Computed values

SiGe (space group Pm, monoclinic), (001)-plane biaxial strain: +2%, cell clamped out of plane | DFT-PBE | average in-plane normal stress (+ tensile, − compressive) 3.547 GPa
tungsten(IV) sulfide (WS$_{2}$) (space group P6$_{3}$/mmc, hexagonal), -2.4% (0001) biaxial strain | DFT (r2SCAN) | calculated E$_{g}$ (direct) 2.282 eV; vs measured: unstrained WS2 (P63/mmc): smallest direct gap 1.97 eV (spectroscopic ellipsometry)
BaCoFeAs2 (space group I-4m2), -1% biaxial strain in the (001) plane | PBE+SOC | mean density of states in a window of roughly ±0.2 eV centred on E$_{F}$ 0.551 states/eV per atom
GeC$_{5}$Si$_{2}$ (space group Cm, monoclinic), uniaxially strained by -2% along [100] | DFT-PBE | volume per atom 9.5 A^3/atom
LaBi$_{2}$ (space group Cmce, orthorhombic), +2% (010) biaxial strain | PET-OMat-S (machine-learned potential) | strain energy 8.179 meV per atom | average in-plane normal stress (+ tensile, − compressive) 1.812 GPa
Ba$_{2}$RuVO$_{6}$ (space group P4/mmm, tetragonal) | vdW-DF-cx (remark: doubtful) | spin polarization P close to the Fermi level 3.48 %
wurtzite cadmium(II) selenide (space group P6$_{3}$mc, hexagonal) | DFT (r2SCAN) | isotropic shear modulus μ (Hill approximation) 14.79 GPa | VRH-averaged elastic modulus E 40.53 GPa | elastic stiffness c11 72.86 GPa | elastic stiffness c12 44.90 GPa | elastic stiffness c13 38.03 GPa; vs measured: shear modulus 15.3 GPa, Young's modulus 50 GPa, C11 74.1 GPa (hexagonal, single crystal, constant electric field), C12 45.2 GPa, C13 39.3 GPa (hexagonal, single crystal, constant electric field)
TaNb$_{6}$N$_{7}$ (space group P$\bar{6}$m2, hexagonal), -2.4% (0001) biaxial strain | DFT-PBE | (0001) out-of-plane strain 0.946 %
AlGaN$_{2}$ (space group P3m1, trigonal), at the lattice parameters of AlInN$_{2}$ | hybrid DFT (HSE06) | calculated E$_{g}$ (direct) 2.639 eV
LaCd$_{2}$ (space group P6/mmm, hexagonal) | DFT (r2SCAN) | volume per atom 26.8 A^3/atom
InVSe$_{4}$ (space group P2$_{1}$/c, monoclinic), non-spin-polarized | DFT (r2SCAN) | mean density of states in a window of roughly ±0.4 eV centred on E$_{F}$ 0.640 states/eV per atom
LAH (LiAlH$_{4}$) (space group I4$_{1}$/a, tetragonal), uniaxially strained by +2% along [001] | DFT-PBE | hole eff. mass (directional harmonic avg.) 4.611 m₀